Benchmark for Cs3CuTeS9 (Cmce)

### Volume
| source | value | notes |
|---|---|---|
| r²SCAN+rVV10 | 29.18 Å³/atom | calculated |
| measured | 29.61 Å³/atom | diffraction |